First-principles data

| Formula | Space group | expt. | Theory | Volume [Å³ per atom] |
|---|---|---|---|---|
| monoclinic MoO(OH) | P21/m | - | r2SCAN+U | 11 |
| orthorhombic LuYCo4 | Immm | - | r2SCAN | 17 |
| monoclinic ordered Sn0.3Ge0.5Si0.2O2 | P2 | - | r2SCAN | 10 |
| BeHfSe2 | P63mc | - | r2SCAN+rVV10 | 18 |
| trigonal CaSc4B4ON2 | P3m1 | - | r2SCAN | 11 |
| tetragonal Al4CON2 | I-42m | - | r2SCAN | 11 |
| trigonal RbAuZn | P-3m1 | - | LDA | 29 |
| rhombohedral Li12Ca2La2Te3 | R-3m | - | r2SCAN | 26 |
| orthorhombic PbGe3O8 | Cmmm | - | r2SCAN | 10 |
| trigonal Rb3ReO5 | P-3 | - | r2SCAN | 23 |
| CaCdSiS4 | Ama2 | - | r2SCAN+rVV10 | 22 |
| triclinic MoSb2O6 | P-1 | volume 14.04 Å³/atom (diffraction) | r2SCAN+rVV10 | 14 |
| tetragonal ordered Hg0.5Cd0.5SnP2 | I-4 | - | r2SCAN+rVV10 | 25 |
| orthorhombic TmCuO3 | Pnma | - | r2SCAN+U+rVV10 | 10 |
| NaCl-type AlP | - | - | r2SCAN | 16 |
| triclinic Cs3Fe2AuAl2H12 | P-1 | - | r2SCAN+rVV10 | 16 |